Simulation summary

## MgZn2O3 (Immm)
DFT-HSE06 results
calculated E_gap: 3.38 eV
measured: MgZn2O3 (alloy, P63mc): band gap 3.99 eV (film, optical transmission)

## NaRhS2 (R-3m)
DFT-HSE06 results
calculated E_gap: 2.12 eV

## Cs2KCo3Se6 (C2/m)
B1WC results
calculated E_gap: 1.57 eV

## InTaTe4 (P2/c)
DFT-HSE06 results
calculated E_gap: 0.00 eV

## Mg2Pb2SnS5 (R3m)
DFT-r2SCAN results
calculated E_gap: 0.54 eV

## ZrSiC2 (P3m1)
GW (G0W0@r²SCAN) results
calculated E_gap: 1.25 eV

## Pb3STe2 (I4/mmm)
evGW0@r²SCAN results
calculated E_gap: 0.64 eV

## BaCa4O5 (C2/m)
DFT-PBEsol results
calculated E_gap: 3.02 eV